| Compound | Space group | Method | Electronic permittivity by r2SCAN | expt. |
|---|---|---|---|---|
| Rb2HfI6 | P4/mnc | r2SCAN | 4.02 | - |
| Cs2Sn2BrCl5 | P21/c | r2SCAN | 3.50 | - |
| Li2CuAlAs2 | Ibam | r2SCAN | 9.88 | - |
| NH4NO2 | Imm2 | r2SCAN | 2.02 | - |
| Cu2GaAlS4 | I-4 | r2SCAN | 6.64 | - |
| Li2CaGeO4 | I-42m | r2SCAN | 3.12 | - |
| CsAsO2 | Cc | r2SCAN | 3.19 | - |
| CuInCl4 | I-4 | r2SCAN | 3.49 | - |
| NaSnCl3 | R3c | r2SCAN | 3.29 | - |
| AlSCl | P21/c | r2SCAN | 3.44 | - |
| SrLuCuTe3 | Cmcm | r2SCAN | 8.12 | - |
| Sr(SCN)2 | C2/m | r2SCAN | 3.19 | - |
| Ba2H2ICl | P4mm | r2SCAN | 3.68 | - |
| CdTi(BO3)2 | R-3 | r2SCAN | 4.29 | - |
| AlN | P63/mmc | r2SCAN | 4.85 | AlN (P63mc): electronic permittivity = 4.6 |
| rock-salt NaBr | - | r2SCAN | 2.75 | electronic permittivity = 2.59 |
| K2ZnGeS4 | I-4 | r2SCAN | 4.32 | - |
| Sn3S2Br2 | C2/m | r2SCAN | 8.59 | - |
| CaCd2P2 | P-3m1 | r2SCAN | 9.90 | - |
| beta-PbO | Pbcm | r2SCAN | 6.19 | - |
| spinel Y2MgSe4 | - | r2SCAN | 5.60 | - |
| BaCdSiTe4 | I-4 | r2SCAN | 7.09 | - |
| PbY4Ge3O14 | R-3m | r2SCAN | 4.33 | - |
| Ag2ZrBr6 | P-31m | r2SCAN | 5.28 | - |
| NaAsSe2 | Cc | r2SCAN | 6.56 | - |
| dolomite-type BaTi(BO3)2 | - | r2SCAN | 3.82 | - |
| SrHgO2 | R-3m | r2SCAN | 3.55 | - |
| GaSe | P-6m2 | r2SCAN | 6.79 | electronic permittivity = 6.71 (ε, single crystal, in the basal plane, 298 K, reflectance and transmittance) |
| Na3Ga3S4 | C2/m | r2SCAN | 5.65 | - |
| Pb2MgTeO6 | R3 | r2SCAN | 5.01 | - |
| Pb3IBrF4 | I4mm | r2SCAN | 4.71 | - |
| 2H-WSe2 | - | r2SCAN | 11.73 | - |